First-principles data

[r2SCAN+rVV10] Na3PaF8 [I4/mmm] (remark: doubtful): orientationally averaged effective hole mass (harmonic average) = 2.828 m0
[DFT-PBE] hcp Hf [P63/mmc]: mean atomic volume = 22.5 Å3/atom [expt.: volume 22.38 Å³/atom (diffraction)]
[DFT-PBEsol] Ru2NiCo [R-3m]: computed E_gap = 0.00 eV
[MACE-MPA-0 (machine-learned potential)] CdMn5Se6 [C2/m] (remark: not the ground state): polycrystalline shear modulus in the Voigt-Reuss-Hill approximation = 20.74 GPa, Young's modulus E in the Hill approximation = 55.67 GPa
[DFT-PBE] Nb3Mo3CoAg [R3], -0.75% biaxial strain in the (0001) plane: ε_zz (z normal to the (0001) plane) = 0.935 %
[HSE06@PBE] ordered HfSnTe0.5S1.5Se2, two-dimensional crystal: computed E_gap = 0.50 eV
[HSE06@PBE] WO2, two-dimensional crystal: computed E_gap = 2.15 eV
[CHGNet 0.3.0 (machine-learned potential)] β-Sn [I41/amd], +3% equibiaxial strain in (001): mean atomic volume = 30.7 Å3/atom [expt.: unstrained Sn (I41/amd): volume 27.05 Å³/atom (diffraction)]
[DFT-r2SCAN] PdCo2Ni [P21/m] (remark: doubtful: it includes the strain energy of another functional's geometry): ΔE_f = 0.03 eV atom⁻¹
[DFT-PBEsol] FePtNi2 [R-3m]: a-axis lattice constant = 2.607 Å, c lattice constant = 24.64 Å, ρ_calc = 12.65 g/cm3, mean nearest-neighbour distance = 2.484 Å
[DFT (LDA)] HgZnTe2 [P-4m2]: softest optical mode frequency at q = 0 (negative if unstable) = 32.42 cm^-1
[DFT-PBEsol] NiO [R-3m]: polycrystalline shear modulus in the Voigt-Reuss-Hill approximation = 77.09 GPa, Young's modulus E in the Hill approximation = 207.4 GPa, elastic constant C11 = 324.5 GPa, elastic constant C12 = 166.0 GPa, elastic constant C13 = 186.3 GPa, elastic constant C33 = 288.5 GPa [expt.: shear modulus 90.5 GPa (trigonal, single crystal, 296 K, Hill average from single-crystal constants, ultrasonic pulse), Young's modulus 231.9 GPa (single crystal, 298 K, Voigt-Reuss-Hill average of measured pseudocubic elastic constants)]
[HSE06@PBE] Ga7P4As3 [R3], +1% equibiaxial strain in (0001): computed E_gap = 1.83 eV
[GFN1-xTB (tight binding)] Al3PAs2 [I-4m2]: bulk modulus K = 68 GPa
[DFT-PBE] LaLuAl2O6 [I-42m], P = 1.5 GPa (remark: without LO-TO splitting): maximum zone-center phonon frequency (no LO-TO splitting) = 744 cm^-1
[HSE06@PBE] YAlO3 [Imma]: computed direct gap E_g,dir = 6.237 eV
[DFT (LDA)] InAl5N6 [Cm]: computed E_gap = 2.69 eV
[PBE0@PBE] CdPO3 [R3], +2.4% uniaxial strain along [0001]: computed E_gap = 3.01 eV
[SevenNet-0 (machine-learned potential)] AlInO3 [R32]: elastic constant C44 = 68.55 GPa, Poisson's ratio ν_H in the Hill approximation = 0.317, polycrystalline P-wave velocity = 6.948 km/s, transverse sound velocity v_t of the polycrystalline aggregate = 3.595 km/s, elastic Debye temperature θ_D = 540.1 K
[DFT-PBEsol] ZnSiN2 [R3m]: ρ_calc = 4.821 g/cm3, mean nearest-neighbour distance = 1.779 Å, a-axis lattice constant = 3.058 Å, c lattice constant = 15.49 Å, average Si-site bond length (4 nearest neighbors) = 1.821 Å
[r2SCAN+rVV10] ordered Sb2Se0.5Te2.5 [Cm], P = 2 GPa: computed direct gap E_g,dir = 0.432 eV
[rev-vdW-DF2] Pd3AlPb2I2 [Imm2]: a-axis lattice constant = 4.108 Å, b lattice parameter = 4.463 Å, c lattice constant = 23.01 Å, ρ_calc = 7.984 g/cm3, mean nearest-neighbour distance = 2.779 Å
[DFT-PBEsol] GeSe, two-dimensional crystal, biaxial strain ε_∥ = -2%: softest optical mode frequency at q = 0 (negative if unstable) = 69.77 cm^-1
[revPBE] CrN [I4/mmm], -1.6% uniaxial strain along [110] (remark: doubtful: it includes the strain energy of another functional's geometry): strain energy per atom = 7.583 meV per atom
[optB86b-vdW] ordered Sn0.25Ge0.25Si0.5O2 [Cmm2], -3% equibiaxial strain in (001): orientationally averaged effective hole mass (harmonic average) = 1.312 m0
[DFT-PBEsol] Mg3GeZn2O6 [P3m1], keeping the Mg3CdZn2O6 lattice: mean nearest-neighbour distance = 1.988 Å, average Ge-site bond length (4 nearest neighbors) = 2.203 Å
[DFT-PBEsol] Tl2KVF6 [Fm-3m]: net magnetic moment μ = 0.20 μB per atom
[DFT (LDA)] NaMnO2 [P-1], -2.4% biaxial strain in the (001) plane: net magnetic moment μ = 0.00 μB per atom
[rSCAN] ordered NbSe1.5Te0.5, two-dimensional crystal (remark: doubtful): work function Φ = 5.61 eV
[RPBE] AlSi2NbO8 [I-4m2]: orientationally averaged effective hole mass (harmonic average) = 1.934 m0
[DFT-PBEsol] Rh3Si2 [P-3m1], -3% equibiaxial strain in (10-10): c lattice constant = 4.919 Å, ρ_calc = 9.028 g/cm3, mean nearest-neighbour distance = 2.373 Å, shortest center-to-vertex distance in the Rh coordination polyhedron = 2.356 Å, maximum first-shell bond length around rhodium = 2.864 Å, ε_zz (z normal to the (10-10) plane) = 3.234 %
[DFT-PBE] ZnAl [R-3m]: softest optical mode frequency at q = 0 (negative if unstable) = 119.6 cm^-1